Simulation summary

Task: estimate the PBE+D3(BJ) result for Si2N2O (Cmc21) (-3% biaxial strain in the (010) plane).
Answer: computed minimum direct band gap 6.257 eV

Task: estimate the PBE+D3(BJ) result for ZrSSe (C2/m) (same cell size and shape as SnSSe) (remark: doubtful).
Answer: εs 42.1

Q: What does PBE+D3(BJ)-ATM+SOC give for ScTa (P-3m1)?
A: The mean atomic volume is 20.0 Å³ per atom.

Experimentally, unstrained CdS (F-43m) has a volume of 24.81 Å³/atom (diffraction).
Q: What does MACE-MPA-0 (machine-learned potential) give for CdS (P6_3mc) (-1.5% uniaxial strain parallel to [0001])?
A: The mean atomic volume is 26.2 Å³ per atom.

Q: What does PET-OMat-S (machine-learned potential) give for TiNiSi (P-62m)?
A: The second-order elastic constant C44 is 120.7 GPa, the Hill-averaged Poisson ratio is 0.276, the polycrystalline longitudinal sound velocity is 7.062 km/s, the polycrystalline shear wave velocity is 3.927 km/s and the θD from elastic constants is 551.3 K.

In the lab, unstrained MgTe (β, wurtzite, P63mc) shows a band gap of 3.49 eV (direct).
Q: What does DFT (PBEsol) give for wurtzite MgTe (-2.4% biaxial strain parallel to (0001))?
A: The computed minimum direct band gap is 2.357 eV.

Task: estimate the DFT (PBE) result for NbSi5C3Ge3 (P3m1) (ε_biax = +3.6% in the (0001) plane, all other strains zero).
Answer: density of states within about 0.4 eV of the Fermi energy 0.292 states/eV per atom, total energy per atom referenced to zero strain 23.70 meV per atom and mean biaxial stress (tension positive) 6.613 GPa

Q: What does PBE+D3(BJ) give for AuAlO2 (P4/mmm)?
A: The mean atomic volume is 12.6 Å³ per atom.

Task: estimate the PET-MAD-S 1.6+D3(BJ) (machine-learned potential) result for Cs2CdF2Cl2 (P4/mmm).
Answer: GH 6.80 GPa, E_Hill 18.68 GPa, second-order elastic constant C11 50.25 GPa, second-order elastic constant C12 30.43 GPa, second-order elastic constant C13 7.60 GPa and second-order elastic constant C33 38.84 GPa

Task: estimate the PBE+D4 result for wurtzite ZnSe.
Answer: ΔE relative to the ZB phase 5.09 meV per atom

Task: estimate the GLLB-SC result for HfZrO4 (Pc).
Answer: computed band gap 7.12 eV

Task: estimate the HSE06@PBE result for WMo3O12 (Pm) (-2.4% uniaxial strain parallel to [100]).
Answer: computed minimum direct band gap 3.226 eV

Task: estimate the vdW-DF-cx result for ψ-Au3In2.
Answer: mean atomic volume 21.2 Å³ per atom

Task: estimate the DFT (PBEsol) result for FeCoB2 (Pmc2_1).
Answer: crystal density 7.428 g/cc, average nearest-neighbor distance 1.951 Å, a 3.006 Å, unit-cell parameter b 3.909 Å, c 5.191 Å and mean bond length between the Co site and its 7 nearest neighbours 2.099 Å

Q: What does DFT (PBEsol) give for Ni5Ge3 (C2/c) (at 20 GPa)?
A: The density of states within about 0.4 eV of the Fermi energy is 0.485 states/eV per atom.

Q: What does revPBE give for Ga3PAs2 (P3m1) (17% unlike-species pairs, P3m1 ordering)?
A: The mean atomic volume is 23.5 Å³ per atom.

Q: What does DFT (PBE) give for LaYAl2O6 (I-42m) (-1% biaxial strain parallel to (001))?
A: The orientationally averaged effective hole mass (harmonic average) is 1.014 m_0, the total energy per atom referenced to zero strain is 2.321 meV per atom and the mean biaxial stress (tension positive) is -3.319 GPa.

Q: What does DFT (PBE) give for TiTaS3Te (P3m1) (remark: doubtful: it includes the strain energy of another functional's geometry)?
A: The formation energy is -1.01 eV atom⁻¹.

Measurements on unstrained Ta2O5 (Amm2) find a band gap of 4.0 eV (powder, diffuse reflectance).
Task: estimate the DFT (PBE) result for Ta2O5 (Pmm2) (-1.2% uniaxial strain along [010]).
Answer: computed minimum direct band gap 2.784 eV

Task: estimate the DFT (PBEsol) result for InGaAsSb (Pmm2) (+1.6% biaxial strain parallel to (100)).
Answer: total energy per atom referenced to zero strain 4.802 meV per atom and mean biaxial stress (tension positive) 1.713 GPa

Task: estimate the DFT (PBEsol) result for RuRh (R-3m) (-0.75% biaxial strain parallel to (11-20)) (remark: doubtful: the average over energy may be far from the value at the Fermi level itself, and can even change the other way).
Answer: density of states within about 0.2 eV of the Fermi energy 1.017 states/eV per atom

Q: What does DFT (r2SCAN) give for Sc3Ge2N3O4 (I-4m2)?
A: The computed minimum direct band gap is 2.488 eV.

Q: What does rev-vdW-DF2 give for Ge2InGaTe5 (P3m1) (+0.75% biaxial strain parallel to (0001))?
A: The total energy per atom referenced to zero strain is 0.611 meV per atom and the mean biaxial stress (tension positive) is 0.509 GPa.

Q: What does SevenNet-l3i5 (machine-learned potential) give for an ultrathin sheet of LiGaCl4?
A: The lowest optical-branch frequency at the BZ center (negative for an imaginary mode) is 61.49 cm⁻¹.